{"formula": "SnPb2S3 (001)", "sg": "#71", "case": "film 12.4 angstroms in thickness", "xc": "r2SCAN", "remark": "doubtful: it includes the strain energy of another functional's geometry", "surface energy [J/m²]": 0.28}
{"formula": "MgCd2ZnS2O2", "sg": "Amm2", "xc": "PBE", "mean electron mass [electron masses]": 0.17}
{"formula": "W2Mo3", "sg": "C2/m", "case": "(100) surface, 10.5 Å film", "xc": "PBE", "remark": "doubtful: it includes the strain energy of another functional's geometry", "surface energy [J/m²]": 3.29}
{"formula": "bcc iron (001)", "case": "film 5.6 angstroms in thickness", "xc": "PBEsol", "work function [eV]": 4.08, "lab value": "work function 4.4 eV ((001) face, approximate value)"}
{"formula": "GaAlSb2", "sg": "#8", "xc": "r2SCAN", "lattice constant a [Å]": 14.44, "lattice constant b [Å]": 4.357, "lattice constant c [Å]": 15.08, "β of the conventional cell [°]": 100.1}
{"formula": "InGa2As2Sb", "sg": "#44", "case": "silicon dopant on a gallium site (Si(Ga)), with 10% silicon and -1% equibiaxial strain parallel to (001) in the ordered crystal's frame", "xc": "PBEsol", "lattice constant a [Å]": 4.149, "lattice constant b [Å]": 12.54, "lattice constant c [Å]": 6.022, "mean distance from the doped site to its 4 nearest neighbours [Å]": 2.459, "change in volume per atom [%]": 0.366}
{"formula": "gallium selenide", "sg": "#187", "case": "two-dimensional (2D) nanosheet, N = 4 layers", "xc": "PBE+D3(BJ)", "mean electron mass [electron masses]": 0.13}
{"formula": "NbWGe2Si2 (010)", "sg": "#8", "case": "film 8.2 angstroms in thickness", "xc": "PET-OMAD-S (machine-learned potential)", "surface energy [J/m²]": 2.31}
{"formula": "Nb6CdIn", "sg": "Pm-3", "xc": "PBEsol", "energy of formation [eV per atom]": 0.08}
{"formula": "MoSeTe", "sg": "#187", "case": "antimony dopant on a tellurium site (Sb(Te)), site fraction 1/8", "xc": "PET-OMat-S+D3(BJ) (machine-learned potential)", "substitution energy [eV]": 0.80}
{"formula": "wurtzite aluminum arsenide (11-20)", "sg": "#186", "case": "film 4.0 angstroms in thickness", "xc": "WC", "electron affinity [eV]": 3.62, "lab value": "AlAs (F-43m): electron affinity 3.5 eV (approximate value)"}
{"formula": "Cd4STe3", "sg": "Pm", "xc": "PET-OMAD-S (machine-learned potential)", "volume [Å³ per atom]": 31.6}
{"formula": "antimony trisulfide", "sg": "#12", "xc": "PBEsol+D3(BJ)", "calculated band gap [eV]": 0.69, "lab value": "Sb2S3 (stibnite, orthorhombic, Pnma): band gap 1.71 eV (powder, UV-vis reflectance)"}
{"formula": "Si4CGe3", "sg": "#160", "xc": "AM05", "density of states within about 0.4 eV of the Fermi level [states/eV per atom]": 0.075}
{"formula": "SiC", "sg": "Ama2", "case": "(100) surface, 8.6 Å film", "xc": "AM05", "electron affinity [eV]": 4.90, "lab value": "SiC (6H, P63mc): electron affinity 3.7 eV (300 K)"}
{"formula": "AuAg3", "sg": "R-3m", "case": "(11-20) surface, 4.4 Å film", "xc": "PET-OMat-S (machine-learned potential)", "surface energy [J/m²]": 0.88}